Simulation summary

Q: What does HSE06 hybrid DFT give for wurtzite cadmium selenide in P63mc (at 1 GPa)?
A: The computed Eg is 1.36 eV.
Measurements on CdSe (hexagonal, P63mc) at ambient pressure find a band gap of 1.7 eV.

Task: estimate the DFT (PBE) result for MgAlSi in P4/nmm (on the lattice of NaAlSi).
Answer: computed Eg 0.00 eV

Task: estimate the DFT (PBEsol) result for fluorite-type silica in Fm-3m.
Answer: computed Eg 1.87 eV
In the lab, SiO2 (amorphous) shows a band gap of 8.9 eV (approximate).

Task: estimate the DFT-LDA result for cubic LiNi2Si in Fm-3m (on the lattice of LiCu2Si).
Answer: computed Eg 0.00 eV

Q: What does GW (G0W0@LDA) give for cubic sodium telluride in Fm-3m (at 6 GPa)?
A: The computed Eg is 4.01 eV.

Task: estimate the HSE06@PBE result for zinc oxide (+0.5% biaxial strain in the (0001) plane).
Answer: computed Eg 2.58 eV
Experiment gives unstrained ZnO (adamantine, P63mc) a band gap of 3.3 eV (300 K).

Task: estimate the DFT (PBEsol) result for rutile SnO2 in P42/mnm (-1.5% biaxial strain in the (001) plane).
Answer: computed Eg 1.05 eV
In the lab, unstrained SnO2 (P42/mnm) shows a band gap of 3.5 eV (approximate).

Q: What does HSE06@PBE give for zinc-blende beryllium selenide in F-43m (-2.25% biaxial strain in the (001) plane)?
A: The computed Eg is 3.19 eV.
Measurements on unstrained BeSe (F-43m) find a band gap of 4.2 eV.

Q: What does GW (G0W0@LDA) give for trigonal Al3AsSb2 in P3m1 (-1.5% uniaxial strain along [0001])?
A: The computed Eg is 0.77 eV.

Q: What does mBJ give for MgCdSe2 in P3m1 (on the lattice of MgZnSe2)?
A: The computed Eg is 2.92 eV.

Task: estimate the DFT-LDA result for tetragonal hafnium dihydride (+1.6% biaxial strain in the (001) plane).
Answer: computed Eg 0.00 eV

Task: estimate the PBE+SOC result for cubic hafnium nitride in Fm-3m (on the lattice of HfC).
Answer: computed Eg 0.00 eV
Experimentally, unstrained HfN (Fm-3m) has a band gap of 0 eV (a metal, no gap).

Q: What does WC give for trigonal Al3P2Sb in P3m1 (on the lattice of Al3P2As)?
A: The computed Eg is 0.00 eV.

Q: What does PW91 give for trigonal HfTaCN in P3m1?
A: The computed Eg is 0.00 eV.

Task: estimate the rev-vdW-DF2 result for tetragonal B2AsSb in P-4m2 (+1% biaxial strain in the (100) plane).
Answer: computed Eg 0.76 eV

Task: estimate the HSE06@PBE result for wurtzite CdS in P63mc (at 6 GPa).
Answer: computed Eg 2.32 eV
Experimentally, CdS (P63mc) at ambient pressure has a band gap of 2.42 eV (bulk).

Task: estimate the HSE06@PBE result for GaAlBP3 in P3m1.
Answer: computed Eg 1.61 eV

Q: What does DFT (PBE) give for rock-salt NaBr in Fm-3m?
A: The computed Eg is 4.06 eV.
In experiments on it, the band gap is 7.5 eV (NaCl structure).

Task: estimate the DFT (PBEsol) result for 3C-silicon carbide in F-43m.
Answer: computed Eg 1.24 eV
In experiments on it, the band gap is 2.3 eV.

Task: estimate the HSE06 hybrid DFT result for trigonal Sc2InN3 in P-3m1.
Answer: computed Eg 2.13 eV

Q: What does GW (G0W0@PBEsol) give for half-Heusler ScNiSb (+0.5% biaxial strain in the (111) plane)?
A: The computed Eg is 0.58 eV.
Experiment gives unstrained ScNiSb (F-43m) a band gap of 0.38 eV (Arrhenius fit of resistivity).

Q: What does GW (G0W0@PBE) give for gallium arsenide (at 4 GPa)?
A: The computed Eg is 1.45 eV.
Experimentally, GaAs (sphalerite, F-43m) at ambient pressure has a band gap of 1.42 eV (298 K).

Q: What does DFT (PBEsol) give for B1 titanium carbide (-1.2% biaxial strain in the (001) plane)?
A: The computed Eg is 0.00 eV.

Task: estimate the DFT (PBEsol) result for baddeleyite titanium dioxide.
Answer: computed Eg 2.20 eV
As measured, TiO2 (phase not stated) has a band gap of 3.0 eV (298 K).

Task: estimate the DFT (PBE) result for tetragonal ordered Hf0.25Ti0.75N in P4/mmm.
Answer: computed Eg 0.00 eV

Q: What does HSE06@PBE give for cubic calcium chloride in Fm-3m?
A: The computed Eg is 6.39 eV.
As measured, CaCl2 (Pnnm) has a band gap of 10.5 eV (single crystal, XPS and quantum yield).

Task: estimate the HSE06 hybrid DFT result for BP in Fmm2.
Answer: computed Eg 0.44 eV
Measurements on BP (adamantine, F-43m) find a band gap of 2.0 eV (300 K).

Q: What does HSE06 hybrid DFT give for ScInN2 in P4/mmm (-3% biaxial strain in the (001) plane)?
A: The computed Eg is 1.63 eV.

Q: What does HSE06@PBE give for Zn3STe2 in I-4m2?
A: The computed Eg is 1.97 eV.

Task: estimate the HSE06@PBE result for rock-salt strontium sulfide in Fm-3m (at 4 GPa).
Answer: computed Eg 3.32 eV
Experimentally, SrS (face-centred cubic, Fm-3m) at ambient pressure has a band gap of 4.3 eV.

Task: estimate the PBEsol+D3(BJ) result for trigonal InAl2PAs2 in P3m1 (-1.5% uniaxial strain along [1-100]).
Answer: computed Eg 0.68 eV

Task: estimate the DFT (PBE) result for CoNi3Al4 in Im-3m.
Answer: computed Eg 0.00 eV